Calculated properties

* zinc blende CdS (F-43m, No. 216): revPBE+D3(BJ) volume 24.9 Å³ per atom; vs experiment: volume 24.81 Å³/atom (diffraction)
* NaN3 (R-3m, No. 166), uniaxially strained by +3% along [0001]: DFT-LDA volume 13.3 Å³ per atom
* BaSr3 (Fm-3m): DFT (PBEsol) volume 53.0 Å³ per atom
* Ge2SiC (P-4m2), -3% biaxial strain in the (001) plane: GFN1-xTB (tight binding) volume 17.3 Å³ per atom
* Ti (P6/mmm, No. 191), at 8 GPa: DFT (PBEsol) volume 15.5 Å³ per atom; vs experiment: Ti (P63/mmc) at ambient pressure: volume 17.64 Å³/atom (diffraction)
* w-BN (P63mc), -3.6% biaxial strain in the (10-10) plane: DFT (PBE) volume 5.6 Å³ per atom; vs experiment: unstrained BN (F-43m): volume 5.91 Å³/atom (diffraction)
* hcp Mg (P63/mmc): DFT (PBEsol) volume 22.5 Å³ per atom; vs experiment: volume 23.79 Å³/atom (diffraction)
* K2MgI4 (I4/mmm): DFT (PBEsol) volume 40.6 Å³ per atom
* CsCl-type PdCu: MACE-MPA-0 (machine-learned potential) volume 13.8 Å³ per atom; vs experiment: volume 13.34 Å³/atom (diffraction)
* PbTiO3 (P4mm, No. 99), biaxial ε∥ = +2%, (001) plane: PET-OMAD-S (machine-learned potential) volume 12.6 Å³ per atom; vs experiment: unstrained PbTiO3 (P4mm): volume 12.66 Å³/atom (90 K, diffraction)
* C15 NaPt2 (Fd-3m, No. 227): WC volume 17.6 Å³ per atom; vs experiment: volume 17.45 Å³/atom (diffraction)
* HfZr3N4 (P4/mmm, No. 123): DFT (r2SCAN) volume 11.9 Å³ per atom